Simulation summary

Crystal	Space group	Theory	Volume [Å³/atom]	experimental value
cubic Sr2UNiO6	Fm-3m	HISS	13.5	-
monoclinic TaWS3Se	Cm	rVV10	19.9	-
orthorhombic HfZrVN3	Imm2	r²SCAN	11.2	-
tetragonal Cs2NiPdC4N4Br2	I4/mmm	r²SCAN	22.6	-
tetragonal SrMgPdSi2	I-4m2	r2SCAN+rVV10	19.6	-
Co4Cu	I4/m	MEAM (force field)	11.3	-
orthorhombic BaCu3O4	Cmmm	r²SCAN	14.9	volume = 14.97 Å³/atom (diffraction)
monoclinic PbSnCdSe3	C2	r²SCAN	26.7	-
Mo3WPt4	Fmm2	EAM (force field)	16.2	-
monoclinic Na4SiCN4	C2/m	LDA	13.4	-
tetragonal Sc2Pt11AuIn2	I4/mmm	r²SCAN	16.2	-
cubic Au3TaS4	P-43m	GGA-PBEsol	25.2	-